Calculated properties

According to r2SCANh, Cd2 Se3 Te1 Zn2 in #5 (remark: without LO-TO splitting) has a top optical phonon of 209 cm⁻¹. At the r2SCAN+D4 level, AcSiSe3 in P21/c (remark: without LO-TO splitting) shows a top optical phonon of 546 cm⁻¹. According to r2SCAN+U, CaFeSi2O6 in C2/c (remark: without LO-TO splitting) has a top optical phonon of 1055 cm⁻¹. According to DFT (r2SCAN), Ga1 Gd3 O6 in #36 (remark: without LO-TO splitting) has a top optical phonon of 659 cm⁻¹. At the DFT (r2SCAN) level, Ba2 Hf1 O4 in #139 (remark: without LO-TO splitting) shows a top optical phonon of 544 cm⁻¹. At the r2SCAN0 level, calcium metaborate in #60 (remark: without LO-TO splitting) shows a top optical phonon of 1654 cm⁻¹. At the PBE0 level, Mo1 O6 Sc2 in #150 (remark: without LO-TO splitting) shows a top optical phonon of 845 cm⁻¹. At the DFT (r2SCAN) level, thorium nitride chloride in #129 (remark: without LO-TO splitting) shows a top optical phonon of 572 cm⁻¹. According to r2SCAN+U, Mo1 O6 V3 in #146 (remark: without LO-TO splitting) has a top optical phonon of 654 cm⁻¹. At the r2SCANh level, As3 B1 Ga2 O12 in #176 (remark: without LO-TO splitting) shows a top optical phonon of 1399 cm⁻¹. According to PBE0, corundum-type indium oxide (remark: without LO-TO splitting) has a top optical phonon of 623 cm⁻¹. As measured, In2O3 (R-3c) has a highest zone-centre phonon of 590 cm⁻¹ (the highest Raman-active mode, of Eg symmetry, at room temperature, by Raman scattering, on a powder). At the r2SCANh level, orthorhombic lanthanum indate in #62 (remark: without LO-TO splitting) shows a top optical phonon of 627 cm⁻¹. According to DFT (r2SCAN), B1 Ga3 N4 in #31 (remark: without LO-TO splitting) has a top optical phonon of 851 cm⁻¹. At the r2SCAN+rVV10 level, sodium thioantimonite in #198 (remark: without LO-TO splitting) shows a top optical phonon of 350 cm⁻¹. When it is measured, the highest zone-centre phonon is 334 cm⁻¹ (powder, FT-Raman). According to r2SCAN+rVV10, Sb1 Sc1 Te3 in #160 (remark: without LO-TO splitting) has a top optical phonon of 241 cm⁻¹. At the hybrid DFT (HSE06) level, Al4 Ge1 O8 in #12 (remark: without LO-TO splitting) shows a top optical phonon of 917 cm⁻¹. At the HSEsol level, orthorhombic Sr2Si in Pnma (remark: without LO-TO splitting) shows a top optical phonon of 238 cm⁻¹. According to DFT (r2SCAN), Ni1 O10 Te2 V2 in #2 (remark: without LO-TO splitting) has a top optical phonon of 891 cm⁻¹. According to DFT (r2SCAN), Ca1 F6 Mg2 in #136 (remark: without LO-TO splitting) has a top optical phonon of 549 cm⁻¹. According to HSEsol, Cd2 Mg2 S3 Te1 in #5 (remark: without LO-TO splitting) has a top optical phonon of 349 cm⁻¹. According to r2SCAN+rVV10, Gd3 In1 O6 in #206 (remark: without LO-TO splitting) has a top optical phonon of 575 cm⁻¹. At the r2SCANh level, Ga4 O7 Sr1 in #15 (remark: without LO-TO splitting) shows a top optical phonon of 844 cm⁻¹. At the r2SCAN0 level, calcium orthovanadate in #64 (remark: without LO-TO splitting) shows a top optical phonon of 924 cm⁻¹. According to HSEsol, Ag2Ga2Te3Se in C2 (remark: without LO-TO splitting) has a top optical phonon of 232 cm⁻¹.